At the PET-MAD-S 1.6 (machine-learned potential) level, Hf<sub>3</sub>ZrN<sub>2</sub> [No. 38] (-2.4% uniaxial strain along [001]) shows a volume of 15.3 Å³/atom.
According to PBEsol, GaInAlN3 [Imm2] has a hole mass (harmonic mean over directions) of 0.559 m_e.
According to PBE+U, CsKCrF<sub>5</sub> [No. 63] has a volume of 19.0 Å³/atom.
According to GFN1-xTB (tight binding), Si<sub>4</sub>Ge<sub>3</sub>Sn [No. 6] (-1% biaxial strain in the (001) plane) has a volume of 23.6 Å³/atom.
According to PBEsol, Co<sub>3</sub>NiSi<sub>4</sub> [No. 146] (-3% biaxial strain in the (0001) plane) has a lattice constant a of 6.029 Å, a lattice constant c of 7.847 Å, a density of 7.015 g/cm³, a mean distance to the nearest neighbour of 2.269 Å, a shortest distance from Si to its first shell of neighbours of 2.255 Å and a longest distance from Si to its first shell of neighbours of 2.779 Å.
At the PBE level, Ca2ScTaO6 [P4/mmm] (remark: doubtful) shows a mean electron mass of 0.44 m_e.
According to PW91, β-GaAlO<sub>3</sub> [No. 12] has a mean electron mass of 0.31 m_e.
According to PBE+D3(BJ), boron phosphide [No. 187] (started as P-6m2) has an energy of formation of 0.01 eV/atom. In the lab, BP (cubic, F-43m) shows a formation enthalpy of -27.6 kcal/mol (298 K).
At the PBE level, Li<sub>7</sub>Ag<sub>2</sub>N<sub>3</sub> [No. 166] (+5.4% shear strain between [1-100] and [0001]) shows a mean distance to the nearest neighbour of 2.058 Å, a shortest distance from Ag to its first shell of neighbours of 2.098 Å and a longest distance from Ag to its first shell of neighbours of 2.103 Å.
According to PBEsol, SiGe [No. 24] (remark: without LO-TO splitting) has a top optical phonon of 472 cm-1. Experiment gives Si0.5Ge0.5 (diamond-type random alloy, Fd-3m) a highest zone-centre phonon of 490 cm⁻¹ (film, 300 K, Raman scattering).
At the PBE level, Hf5Al2C3 [R-3m] (+1.5% biaxial strain in the (0001) plane, other dimensions held) shows a density of states within about 0.2 eV of the Fermi level of 0.266 states/eV per atom, an energy relative to the unstrained cell of 7.923 meV/atom and a mean in-plane stress, positive in tension of 5.514 GPa.
At the EAM (force field) level, Fe<sub>9</sub>Pt<sub>2</sub>Pd [No. 123] shows a volume of 12.2 Å³/atom.
At the r2SCAN+D3(BJ) level, Nb<sub>4</sub>S<sub>5</sub>Se<sub>3</sub> [No. 156] (+3% biaxial strain in the (0001) plane) shows a volume of 21.4 Å³/atom.
According to PBE, Cu<sub>3</sub>Zn<sub>2</sub>O<sub>5</sub> [No. 166] has a volume of 9.9 Å³/atom.
At the PBEsol level, Li<sub>2</sub>MgMn<sub>3</sub>O<sub>8</sub> [No. 166] (+2.4% uniaxial strain along [0001]) shows a largest spin moment on one atom of 2.766 μB, an energy relative to the unstrained cell of 2.650 meV/atom and a uniaxial stress, positive in tension of 3.963 GPa. Experiment gives unstrained Li2MgMn3O8 (cation-ordered cubic spinel, P4332) an ordered moment of 3 μB (powder, for Mn, 1.8 K, SQUID magnetisation isotherm up to 7 T).
At the EAM (force field) level, AgCuAl [P3m1] (at 6 GPa) (remark: without LO-TO splitting) shows a top optical phonon of 283 cm-1.